Simulation summary

Calculations on CdNa4TeO6 [No. 5] with HSE06 hybrid DFT yield a calculated minimum vertical gap between the valence and conduction bands of 3.68 eV, a calculated E_gap with SO coupling of 3.63 eV and a calculated minimum direct band gap with spin-orbit coupling of 3.67 eV. Calculations on MgNi2O4 [I41/a] with r2SCAN+U yield a calculated minimum vertical gap between the valence and conduction bands of 0.84 eV. With HSE06 hybrid DFT, we obtain for CoMgTeO6 [No. 163] a calculated minimum vertical gap between the valence and conduction bands of 2.67 eV and a calculated E_gap with SO coupling of 2.66 eV. With HSE06 hybrid DFT, we obtain for K3SmAs2S8 [C2/c] (remark: 4f levels left out) a calculated minimum vertical gap between the valence and conduction bands of 2.90 eV. When K3SmAs2S8 (C2/c) is measured, the band gap is 2.2 eV (UV/vis/NIR spectroscopy).